With HSE, we obtain for ordered Mg0.75Zn0.25O (P6_3/mmc) a computed band gap of 3.90 eV. With GGA-PBEsol, we obtain for ZrPt5Al (P4/mmm) a computed band gap of 0.00 eV. With DD-r²SCANH with spin-orbit coupling, we obtain for Cs3SnTe3 (C2/c) a computed band gap of 2.47 eV. With r²SCAN, we obtain for TlSmMo2O8 (P4/nnc) (remark: 4f levels left out) a computed band gap of 3.76 eV. With r²SCAN, we obtain for Ru3Be (P6_3/mmc) a computed band gap of 0.00 eV. Calculations on CsTl3Zn2B4O10 (P-1) with HSE yield a computed band gap of 3.99 eV. Calculations on Hf4PdCu (P4/mmm) with r²SCAN+rVV10 yield a computed band gap of 0.00 eV. With r²SCAN+U+rVV10, we obtain for TiSb(PO4)3 (R-3) a computed band gap of 3.73 eV. Calculations on WNiBe (Imma) with r²SCAN yield a computed band gap of 0.00 eV. Calculations on KSr2Cr4P4 (I4mm) with HSE yield a computed band gap of 0.00 eV. Calculations on AlP (P63cm) with DD-RSH-CAM yield a computed band gap of 2.95 eV. In the lab, AlP (F-43m) shows a band gap of 2.5 eV (4 K, excitonic edge of the indirect gap). Calculations on CdS (P6_3/mmc) with HSE yield a computed band gap of 1.71 eV. In the lab, CdS (P63mc) shows a band gap of 2.58 eV (at 1.3 K). Calculations on KVO3·H2O (Pna2_1) with r²SCAN yield a computed band gap of 3.42 eV. With r²SCAN, we obtain for Ag4AuGa3(SO4)8 (P-1) a computed band gap of 0.79 eV. Calculations on NiAs-type MgSe (P6_3/mmc) with DD-r²SCANH with spin-orbit coupling yield a computed band gap of 3.92 eV. Experiment gives MgSe (zinc blende, F-43m) a band gap of 4.05 eV (300 K). With HSE06+D3, we obtain for Cs6Sb2Se7 (P2_1/m) a computed band gap of 2.14 eV.